Computed values

CuNb₂HS₄ (space group #51) by r²SCAN → calculated Eg (direct) 1.35 eV, calculated band gap including spin-orbit coupling 1.02 eV
CaO (space group P63/mmc) by HSE → calculated Eg (direct) 5.55 eV, mass density 3.35 g cm⁻³; vs observed: CaO (Fm-3m): density = 3.3 g/cm³ (298 K); CaO (NaCl type, Fm-3m): smallest direct gap = 6.88 eV (single crystal, 2 K, direct gap at X point)
rhombohedral LaGaO3 (space group R-3c) by HSE → calculated Eg (direct) 5.60 eV, calculated band gap including spin-orbit coupling 5.47 eV; vs observed: LaGaO3 (Pnma): band gap = 4.4 eV
Zn₃BeSe₄ (space group #121) by r2SCAN+rVV10 → calculated Eg (direct) 2.48 eV